Simulation summary

Q: What does GGA-PBE give for α-titanium [P63/mmc]?
A: The average volume per atom is 17 Å3/atom.
In experiments on it, the volume is 17.66 Å³/atom (diffraction).

Task: estimate the vdW-DF-cx result for hexagonal zinc sulphide (ZnS) [P63/mmc].
Answer: structural energy difference relative to the P63mc form 181.4 meV atom⁻¹

Q: What does HSE06 hybrid DFT give for trigonal In1 N6 Sc2 Y3 [P3m1]?
A: The calculated electronic band gap is 1.5 eV.

Q: What does Stillinger-Weber (force field) give for Cd6ZnS7 [Cm]?
A: The Hill shear modulus is 38.69 GPa, the polycrystalline Young's modulus (Hill) is 96.19 GPa, the Poisson's ratio (Voigt–Reuss–Hill average) is 0.243, the polycrystalline longitudinal elastic wave velocity v_l is 4.897 km s⁻¹, the v_t (polycrystal) is 2.853 km s⁻¹ and the Debye characteristic temperature from elastic data is 326.4 K.